Simulation summary

Task: estimate the HSE06@PBE result for YTlSe2 (I4/mcm, No. 140).
Answer: theoretical E_gap 1.89 eV

Q: What does vdW-DF-cx give for B2 MgAu (Pm-3m)?
A: The theoretical E_gap is 0.00 eV.

Q: What does GW (G₀W₀@LDA) give for fluorite-type SrCl2 (Fm-3m, No. 225)?
A: The theoretical E_gap is 7.68 eV.
Measurements on it find a band gap of 7.5 eV (Cl K and L2).

Task: estimate the mBJ result for zinc-blende BP.
Answer: theoretical E_gap 2.06 eV
Experimentally, it has a band gap of 2.0 eV (300 K).

Task: estimate the GW (G₀W₀@PBE) result for C (Fd-3m) (at 6 GPa).
Answer: theoretical E_gap 5.59 eV
Measurements on C (diamond, Fd-3m) at ambient pressure find a band gap of 5.3 eV (298 K).

Q: What does DFT-PBE give for Ti2CN (R-3m, No. 166)?
A: The theoretical E_gap is 0.00 eV.

Q: What does PBE0@PBE give for GaBP2 (R3m, No. 160) (+1% biaxial strain in the (0001) plane)?
A: The theoretical E_gap is 1.83 eV.

Task: estimate the DFT (LDA) result for PtBi (P63/mmc) (on the lattice of PtSn).
Answer: theoretical E_gap 0.00 eV
In experiments on unstrained PtBi (B8_1, P63/mmc), the band gap is 0 eV (a metal, no gap).

Task: estimate the PW91 result for LiBC (P63/mmc, No. 194).
Answer: theoretical E_gap 0.90 eV

Task: estimate the DFT-PBEsol result for Y2O2S (P-3m1) (on the lattice of La2O2S).
Answer: theoretical E_gap 2.48 eV
Measurements on unstrained Y2O2S (P-3m1) find a band gap of 4.7 eV.

Q: What does DFT (r2SCAN) give for orthorhombic RuTe2?
A: The theoretical E_gap is 0.58 eV.
When RuTe2 (phase not stated) is measured, the band gap is 0.25 eV.

Task: estimate the SCAN result for NaCl (at 4 GPa).
Answer: theoretical E_gap 6.58 eV
Experiment gives NaCl (NaCl structure, Fm-3m) at ambient pressure a band gap of 8.61 eV.

Task: estimate the DFT (r2SCAN) result for Ir2B (Fm-3m, No. 225).
Answer: theoretical E_gap 0.00 eV

Task: estimate the AM05 result for alpha-Sn (Fd-3m, No. 227) (at 2 GPa).
Answer: theoretical E_gap 0.00 eV
When Sn (Fd-3m) at ambient pressure is measured, the band gap is 0 eV (at an unstated temperature).

Q: What does HSE06@PBE give for zinc-blende CdS (F-43m) (-2.25% biaxial strain in the (111) plane, other dimensions held)?
A: The theoretical E_gap is 2.10 eV.
In experiments on unstrained CdS (sphalerite, F-43m), the band gap is 2.42 eV (298 K).

Task: estimate the DFT (r2SCAN) result for CoVSi (F-43m, No. 216).
Answer: theoretical E_gap 0.82 eV

Task: estimate the GW (G₀W₀@PBE) result for half-Heusler TiNiGe (F-43m) (at 3 GPa).
Answer: theoretical E_gap 0.99 eV

Q: What does DFT (r2SCAN) give for CuAu-ordered Ga2PAs (P-4m2) (+2.25% biaxial strain in the (001) plane, other dimensions held)?
A: The theoretical E_gap is 1.13 eV.
In experiments on unstrained Ga2PAs (alloy, F-43m), the band gap is 2.0 eV (300 K).

Q: What does DFT-PBEsol give for wurtzite CdSe (P63mc) (at 4 GPa)?
A: The theoretical E_gap is 0.66 eV.
Experimentally, CdSe (hexagonal, P63mc) at ambient pressure has a band gap of 1.75 eV.

Q: What does HSE06@PBE give for InNaSe2 (R-3m, No. 166) (+3.6% biaxial strain in the (0001) plane)?
A: The theoretical E_gap is 1.64 eV.

Q: What does DFT-PBEsol give for nitratine (NaNO3) (R-3c)?
A: The theoretical E_gap is 3.00 eV.

Q: What does DFT-PBE give for zinc-blende GaN (F-43m, No. 216)?
A: The theoretical E_gap is 1.76 eV.
Experiment gives it a band gap of 3.3 eV (zincblende, low temperature).

Q: What does DFT (r2SCAN) give for TaTiN (P3m1, No. 156)?
A: The theoretical E_gap is 0.00 eV.

Task: estimate the PBE0@PBE result for KF (Fm-3m, No. 225).
Answer: theoretical E_gap 9.21 eV
Experimentally, it has a band gap of 11.0 eV (rock-salt, approximate).